Computed values

PET-MAD-S 1.6+D3(BJ) (machine-learned potential) run on Si2N2O in Cmc21, -1% uniaxial deformation along [100] finished: lowest zone-centre optic mode frequency (negative when imaginary) = 178.9 cm⁻¹
GGA-PBEsol run on Sc2InN3 in P-3m1, at the lattice parameters of YSc2N3 finished: calculated E_gap = 0.91 eV
HSE06@PBE run on ordered Ga0.75Al0.25P in Pmm2, -1% uniaxial deformation along [001] finished: calculated minimum direct band gap = 2.240 eV
LDA run on Cr2CuS2Te2 in Cm, -2.25% (100) biaxial strain finished: electronic DOS in a window of about ±0.4 eV centered on the Fermi energy = 0.442 states/eV per atom, near-E_F spin polarization = 20.54 %, largest single-site spin moment (m_max) = 2.439 μB
GGA-PBEsol run on γ-CuTi, +1.5% (110) biaxial strain finished: lattice parameter a = 3.083 Å, unit cell dimension c = 5.931 Å, theoretical density = 6.567 g/cm^3, mean NN distance = 2.555 Å, shortest Ti nearest-neighbour distance = 2.600 Å, distance from Ti to its farthest first-shell neighbor = 3.177 Å [measured: unstrained CuTi (amorphous): density = 6.25 g/cm³; unstrained CuTi (γ, B11, P4/nmm): a = 3.12, c = 5.9 Å]
GGA-PBEsol run on WNbMo2 in P2/m finished: atomic volume = 15.9 Å³ per atom
non-SCC DFTB (tight binding) run on high tridymite (SiO2) finished: atomic volume = 16.2 Å³ per atom [measured: volume = 15.23 Å³/atom (diffraction)]
r²SCAN run on SnTiBa2O6 in P4/mmm, +2% (001) biaxial strain finished: E_strained − E_unstrained = 9.903 meV/atom, mean in-plane stress (negative in compression) = 6.019 GPa
rev-vdW-DF2 run on BP in P63/mmc finished: G_VRH = 48.31 GPa, VRH Young's modulus = 118.6 GPa, elastic stiffness c11 = 405.0 GPa, elastic stiffness c12 = 113.2 GPa, elastic stiffness c13 = -0.69 GPa, elastic stiffness c33 = 29.86 GPa [measured: BP (F-43m): shear modulus = 136 GPa, Young's modulus = 324 GPa]
GGA-PBEsol run on ReSb4 in P-1, +1% (100) biaxial strain finished: distance from Re to its farthest first-shell neighbor = 2.738 Å, relative change in the (100) interplanar spacing = -0.609 %
optB88-vdW run on ZrHf2Se5Te in Cm, +1.5% (100) biaxial strain finished: E_strained − E_unstrained = 2.164 meV/atom, mean in-plane stress (negative in compression) = 0.899 GPa
rev-vdW-DF2 run on TaHf2S3Te3 in Cm finished: calculated E_gap = 0.00 eV
PET-OMat-S (machine-learned potential) run on HfTi3Si4 in Pm, -4.5% uniaxial strain along [100] finished: E_strained − E_unstrained = 28.56 meV/atom, σ (uniaxial, tension positive) = -13.15 GPa
LDA run on Pb2SnTi3O9 in P4/mmm, at 2 GPa finished: calculated minimum direct band gap = 1.232 eV
SevenNet-l3i5 (machine-learned potential) run on GaFeCs2S4 in C2, -3% (001) biaxial strain finished: atomic volume = 30.7 Å³ per atom
GGA-PBE run on Pd2Ag3LiH4 in Amm2, uniaxially strained by +2% along [100], zero transverse strain finished: electronic DOS in a window of about ±0.2 eV centered on the Fermi energy = 0.130 states/eV per atom, E_strained − E_unstrained = 1.094 meV/atom, σ (uniaxial, tension positive) = 1.764 GPa
GGA-PBE run on ReWO6 in P4/mmm finished: lattice parameter a = 3.814 Å, unit cell dimension c = 7.631 Å, theoretical density = 6.973 g/cm^3, mean NN distance = 1.899 Å, shortest W nearest-neighbour distance = 1.907 Å, distance from W to its farthest first-shell neighbor = 1.928 Å
GGA-PBEsol run on VMnSr2O6 in P4/mmm finished: electronic DOS in a window of about ±0.2 eV centered on the Fermi energy = 0.204 states/eV per atom, near-E_F spin polarization = -22.51 %, largest single-site spin moment (m_max) = 2.595 μB
PBE+D3(BJ) run on LiInBr2I2 in P2/m, +2% biaxial strain in the (100) plane finished: distance from I to its farthest first-shell neighbor = 2.967 Å, relative change in the (100) interplanar spacing = -1.079 %
GGA-PBE run on BeGeAs2 in P3m1 finished: electronic DOS in a window of about ±0.2 eV centered on the Fermi energy = 0.067 states/eV per atom
r²SCAN run on ordered Cd0.75Hg0.25S0.25Te0.75 in Pm (remark: doubtful: the gap is so narrow that the bands may be inverted) finished: average electron effective mass = 0.05 m₀
HSE run on arsenopyrite FeAsS (remark: doubtful: the k-points may have missed a band edge, or a crossing of bands) finished: calculated minimum direct band gap = 1.757 eV [measured: band gap = 0.78 eV]
CHGNet 0.3.0 (machine-learned potential) run on SnGaCuAg5 in Pmm2, +1.5% uniaxial deformation along [100] finished: E_strained − E_unstrained = 0.310 meV/atom, σ (uniaxial, tension positive) = 0.380 GPa
r²SCAN run on Ba3HfSn2O9 in P4/mmm finished: average electron effective mass = 0.28 m₀